Calculated properties

| Formula | Symmetry | System | measured | Theory | Result |
|---|---|---|---|---|---|
| CaBe2N2 | P-3m1 | - | - | hybrid DFT (HSE06) | computed smallest direct band-gap energy Eg,dir 4.23 eV |
| LiB2CN | Pmma | - | - | hybrid DFT (HSE06) | computed smallest direct band-gap energy Eg,dir 2.79 eV |
| chalcopyrite magnesium silicon arsenide | - | - | band gap 1.83 eV | hybrid DFT (HSE06) | computed smallest direct band-gap energy Eg,dir 1.80 eV |
| NaReO2F4 | P-421m | - | - | hybrid DFT (HSE06) | computed smallest direct band-gap energy Eg,dir 5.05 eV |
| Na4SbH | Cmc21 | - | - | hybrid DFT (HSE06) | computed smallest direct band-gap energy Eg,dir 1.93 eV |
| RePbO4Cl | Pmn21 | - | - | hybrid DFT (HSE06) | computed smallest direct band-gap energy Eg,dir 4.48 eV |
| CsGe2F7 | P2 | - | - | hybrid DFT (HSE06) | computed smallest direct band-gap energy Eg,dir 5.71 eV |
| ilmenite-type sodium niobate | R-3 | - | NaNbO3 (Pbcm): smallest direct gap 4.45 eV (295 K, spectroscopic ellipsometry) | hybrid DFT (HSE06) | computed smallest direct band-gap energy Eg,dir 5.66 eV |
| NaH3SSe | P21 | - | - | rev-vdW-DF2 | computed smallest direct band-gap energy Eg,dir 2.57 eV |
| zinc-blende gallium arsenide | - | - | band gap 1.42 eV (zincblende, 298 K) | hybrid DFT (HSE06) | computed smallest direct band-gap energy Eg,dir 1.36 eV |
| TiMgNa2S4 | I-4 | - | - | hybrid DFT (HSE06) | computed smallest direct band-gap energy Eg,dir 3.65 eV |
| Au3RbTe2 | P-3m1 | - | - | hybrid DFT (HSE06) | computed smallest direct band-gap energy Eg,dir 2.69 eV |
| WO2Cl2·H2O | Pmn21 | - | - | r2SCAN+rVV10 | computed smallest direct band-gap energy Eg,dir 2.72 eV |
| wolframite indium tantalate | P2/c | - | - | hybrid DFT (HSE06) | computed smallest direct band-gap energy Eg,dir 5.50 eV |
| Cs4Br9Cl3 | Pm | - | - | hybrid DFT (HSE06) | computed smallest direct band-gap energy Eg,dir 3.46 eV |
| LiSrCO3F | P-6 | - | - | hybrid DFT (HSE06) | computed smallest direct band-gap energy Eg,dir 6.78 eV |
| WLiRbO4 | I-4 | - | - | hybrid DFT (HSE06) | computed smallest direct band-gap energy Eg,dir 6.51 eV |
| Hg3BrF5 | Cm | - | - | hybrid DFT (HSE06) | computed smallest direct band-gap energy Eg,dir 1.79 eV |
| copper(I) bromide-IV | P4/nmm | - | CuBr (F-43m): band gap 3.08 eV | hybrid DFT (HSE06) | computed smallest direct band-gap energy Eg,dir 2.49 eV |
| WOBr3 (tungsten oxytribromide) | C2/m | NSP calculation | - | DFT (r2SCAN) | computed smallest direct band-gap energy Eg,dir 0.79 eV |
| RhAgF4 | P2/m | - | - | hybrid DFT (HSE06) | computed smallest direct band-gap energy Eg,dir 2.95 eV |
| OsK2ONI5 | Pnma | - | - | hybrid DFT (HSE06) | computed smallest direct band-gap energy Eg,dir 2.76 eV; computed Eg (with SOC) 2.56 eV |
| titanite-type CaGe2O5 | C2/c | - | - | hybrid DFT (HSE06) | computed smallest direct band-gap energy Eg,dir 4.75 eV |
| CaRbH2F | P4/mmm | - | - | hybrid DFT (HSE06) | computed smallest direct band-gap energy Eg,dir 4.23 eV |